Calculated properties

LDA gives TiTa2MoO6 in R3 (remark: doubtful: it includes the strain energy of another functional's geometry) a formation energy of -2.58 eV per atom.
revTPSS gives InAl3As3P in Amm2 (+3% [100]/[001] shear strain) a median of the optical transition energies of 4.338 eV, an energy relative to the unstrained structure of 3.100 meV/atom and a shearing stress of 1.405 GPa.
MS-B86bl predicts that Hf2Sn3Se10 in P-3m1 has a hole effective mass mh* harmonically averaged over directions of 0.300 m₀.
HSE06 gives VO in F-43m (remark: not the ground state) an atomic volume of 12.0 Å3/atom. Experiment gives VO (Fm-3m) a volume of 8.57 Å³/atom (diffraction).
HSE06 gives MgGeIn2O5 in P3m1 (with the lattice vectors of CdGeIn2O5) a calculated direct band gap of 2.244 eV.
LDA predicts that CsInSe in P4/nmm has a median of the optical transition energies of 3.059 eV.
TM gives Mo2GaC MAX phase in P6_3/mmc (ε_[11-20] = +0.75%, uniaxial) a density of states within about 0.2 eV of the Fermi energy of 0.570 states/eV per atom, an energy relative to the unstrained structure of 0.590 meV/atom and a uniaxial normal stress (compression negative) of 1.712 GPa.
LDA gives MgAu2In in Fm-3m a calculated E_gap of 0.00 eV.
r2SCAN+D3(BJ) gives C12H8AuN5O3 in C2 a shortest bond length from C to its first coordination sphere of 1.081 Å and a longest C bond length in the first coordination shell of 1.421 Å.
LDA gives Y8Pd in P-62m a density of states within about 0.2 eV of the Fermi energy of 1.347 states/eV per atom.
AM05 gives Pt3Fe4 in R3 a calculated E_gap of 0.00 eV.
r2SCAN+rVV10 predicts that Ta3NiO8 in Cm has a density of states within about 0.4 eV of the Fermi energy of 0.161 states/eV per atom, a near-EF spin polarization of -25.86 % and a highest spin moment of any atom of 1.667 μB.
r²SCAN predicts that WInO4 in P-3m1 (remark: doubtful) has a hole effective mass mh* harmonically averaged over directions of 3.145 m₀.
r²SCAN predicts that Pd6Te in R-3m has an atomic volume of 16.0 Å3/atom.
r²SCAN gives Sr2ZnPAs in Cmc21 (at 4 GPa) a lattice parameter a of 4.186 Å, a unit cell dimension b of 15.82 Å, a lattice constant c of 7.396 Å, a ρ of 4.697 g/cm³, an average nearest-neighbor distance of 2.673 Å and an average As-site bond length (8 nearest neighbors) of 2.981 Å.
PBEsol gives MnFe5PtNi in Amm2 a ρ of 10.23 g/cm³, an average nearest-neighbor distance of 2.450 Å, a lattice parameter a of 2.888 Å, a unit cell dimension b of 8.169 Å, a lattice constant c of 8.093 Å and an average Ni-site bond length (14 nearest neighbors) of 2.620 Å.
r²SCAN predicts that Ca5B3O9F in Cm (+2.25% [100]/[010] shear strain) has a median of the optical transition energies of 11.09 eV, an energy relative to the unstrained structure of 1.062 meV/atom and a shearing stress of 1.195 GPa.
HSE06 gives Hf3Al in Pm-3n a bulk modulus B0 of 107 GPa.
PET-OMAD-S (machine-learned potential) predicts that ScIn2Ga2N5 in Imm2 has an atomic volume of 13.5 Å3/atom.
B1WC gives GaAl5SbAs5 in Pmm2 a calculated E_gap of 1.75 eV.
EV93 gives InAlCl6 in C2 a median of the optical transition energies of 9.831 eV.
PBEsol predicts that Co8Sn in I4/mmm (FM) has a density of states within about 0.4 eV of the Fermi energy of 1.067 states/eV per atom, a near-EF spin polarization of -49.45 % and a highest spin moment of any atom of 1.422 μB.
SevenNet-l3i5 (machine-learned potential) gives Ti2Nb2MoNi in P4mm (+1.5% biaxial strain parallel to (110)) an atomic volume of 16.2 Å3/atom.
r2SCAN+rVV10 gives WTiMoS6 in P3m1 an atomic volume of 18.4 Å3/atom.
PET-MAD-S 1.6+D3(BJ) (machine-learned potential) gives MgZn3SeTe3 in R3m (on the lattice of MgCd3SeTe3) a bulk modulus B0 of 23 GPa.
r2SCAN+SOC gives VRh in P4/mmm (+2% uniaxial strain along [100]) an atomic volume of 13.5 Å3/atom. In the lab, unstrained VRh (P4/mmm) shows a volume of 13.58 Å³/atom (diffraction).
HSE12s predicts that AuAg2In4 in C2/m has a density of states within about 0.2 eV of the Fermi energy of 0.340 states/eV per atom.
sX-LDA gives C14H12N2O4 in P-1 (at 3 GPa) (remark: doubtful) a hole effective mass mh* harmonically averaged over directions of 1.899 m₀.
SG4 predicts that Zr8Rh2FeNi in P42_12 has a density of states within about 0.4 eV of the Fermi energy of 1.221 states/eV per atom.
rev-vdW-DF2 predicts that Cu2NCl in P-6m2 has a density of states within about 0.4 eV of the Fermi energy of 0.775 states/eV per atom, a near-EF spin polarization of 3.85 % and a highest spin moment of any atom of 0.616 μB.
LAK gives Hg3Zn2S5 in I-4m2 (with the lattice vectors of Cd3Zn2S5) a calculated direct band gap of 0.851 eV.
rev-vdW-DF2 gives AsOF in P21/c a G_VRH of 9.36 GPa, an isotropic Young's modulus in the Voigt–Reuss–Hill (VRH) scheme of 23.60 GPa, an energy difference ΔE with respect to the P21 phase of -11.22 meV/atom and an isotropic Poisson ratio (VRH) of 0.261.